Calculations on CsLa2CuSe6 (C2/m) with hybrid DFT (HSE06) yield a computed least direct gap of 1.64 eV.
With hybrid DFT (HSE06), we obtain for orthorhombic Rb$_2$K$_4$S$_3$ (Ama2, orthorhombic) a computed least direct gap of 2.98 eV.
Calculations on NaBeAsO4 (Cc) with hybrid DFT (HSE06) yield a computed least direct gap of 6.34 eV.
With hybrid DFT (HSE06), we obtain for monoclinic Sr$_9$P$_5$N$_{12}$ (C2/m, monoclinic) a computed least direct gap of 1.87 eV, a density of 4.53 g/cm³ and an energy above competing phases of 29 meV/atom.
With r2SCAN+D4, we obtain for trigonal YMoBr$_6$ (P321, trigonal) a computed least direct gap of 2.31 eV.
Calculations on orthorhombic BaCa$_2$F$_6$ (Immm, orthorhombic) with hybrid DFT (HSE06) yield a computed least direct gap of 9.00 eV.
With DFT (PBE), we obtain for K4OBr2 (I4/mmm) a computed least direct gap of 1.00 eV.
With DFT (r2SCAN), we obtain for rhombohedral MnCrF$_6$ (R$\bar{3}$, rhombohedral) a computed least direct gap of 0.88 eV.
Calculations on monoclinic ordered Cs$_{0.5}$Rb$_{0.5}$Si (C2/c, monoclinic) with hybrid DFT (HSE06) yield a computed least direct gap of 2.00 eV.
With hybrid DFT (HSE06), we obtain for cubic Tl$_2$CuRhBr$_6$ (Fm$\bar{3}$m, cubic) a computed least direct gap of 1.40 eV.
With hybrid DFT (HSE06), we obtain for CsAg2PS4 (C2) a computed least direct gap of 2.89 eV.
In the lab, KNiF3 (Pm-3m) shows a band gap of 6.2 eV (cubic perovskite, approximate value) and a density of 3.99 g/cm³ (perovskite). Calculations on perovskite potassium trifluoronickelate (Pm$\bar{3}$m, cubic) with PBE0 yield a computed least direct gap of 7.00 eV and a density of 3.94 g/cm³.
With DFT (r2SCAN), we obtain for double perovskite Ba2CoReO6 a computed least direct gap of 0.32 eV.
With hybrid DFT (HSE06), we obtain for melilite-type Sr$_2$MgGe$_2$O$_7$ a computed least direct gap of 5.54 eV.
With hybrid DFT (HSE06), we obtain for tetragonal OsInGa$_2$ (P$\bar{4}$2$_1$m, tetragonal) a computed least direct gap of 1.24 eV.
Calculations on hexagonal K$_6$HgS$_4$ (P6$_3$mc, hexagonal) with HSEsol yield a computed least direct gap of 2.66 eV, a computed band gap with spin-orbit coupling of 2.64 eV, a density of 2.90 g/cm³ and an energy above competing phases of -29 meV/atom.
Calculations on hexagonal NaBaSbO$_3$ (P6$_3$, hexagonal) with DFT (PBE) yield a computed least direct gap of 3.09 eV.
With hybrid DFT (HSE06), we obtain for hexagonal Tl$_2$Ca(CO$_3$)$_2$ (P$\bar{6}$m2, hexagonal) a computed least direct gap of 3.62 eV.
With DFT (r2SCAN), we obtain for orthorhombic SrMgTiO$_4$ (Aem2, orthorhombic) a computed least direct gap of 3.26 eV.
With DFT (r2SCAN), we obtain for hexagonal lithium tetrahydridoborate (P6$_3$mc, hexagonal) a computed least direct gap of 7.67 eV.
Calculations on rhombohedral caesium hexafluoroantimonate (CsSbF$_6$) (R$\bar{3}$, rhombohedral) with PBE0 yield a computed least direct gap of 8.96 eV and a density of 2.61 g/cm³.
With hybrid DFT (HSE06), we obtain for RbSr2Nb3O10 (P4/mmm) a computed least direct gap of 3.35 eV.
Calculations on hexagonal BaAgSb (P$\bar{6}$m2, hexagonal) with hybrid DFT (HSE06) yield a computed least direct gap of 0.91 eV.
Calculations on rhombohedral BaThAs$_2$ (R$\bar{3}$m, rhombohedral) with hybrid DFT (HSE06) yield a computed least direct gap of 0.95 eV.
In experiments on Cu2GeSe3 (Imm2), the band gap is 0.78 eV. Calculations on orthorhombic copper germanium selenide (Imm2, orthorhombic) with hybrid DFT (HSE06) yield a computed least direct gap of 0.09 eV.
With HSEsol, we obtain for orthorhombic NaGaTeSe (I2$_1$2$_1$2$_1$, orthorhombic) a computed least direct gap of 2.54 eV, a computed band gap with spin-orbit coupling of 2.41 eV, a density of 4.29 g/cm³ and an energy above competing phases of 18 meV/atom.
Calculations on tetragonal Be$_2$BPN$_4$ (I$\bar{4}$2m, tetragonal) with hybrid DFT (HSE06) yield a computed least direct gap of 4.82 eV.
Calculations on rhombohedral LiLuTe$_2$ (R$\bar{3}$m, rhombohedral) with hybrid DFT (HSE06) yield a computed least direct gap of 3.17 eV, a density of 6.54 g/cm³ and an energy above competing phases of -33 meV/atom.
With DFT (r2SCAN), we obtain for AgIrF7 (C2/m) a computed least direct gap of 0.13 eV.
With PBE0, we obtain for cubic TlNiCl$_3$ (Pm$\bar{3}$m, cubic) a computed least direct gap of 3.87 eV and a density of 5.35 g/cm³.
Calculations on monoclinic Bi$_2$TeS$_2$ (C2/m, monoclinic) with hybrid DFT (HSE06) yield a computed least direct gap of 1.19 eV.
Calculations on orthorhombic CsLuSiS$_4$ (P2$_1$2$_1$2$_1$, orthorhombic) with HSEsol yield a computed least direct gap of 4.00 eV, a density of 4.28 g/cm³ and an energy above competing phases of -31 meV/atom.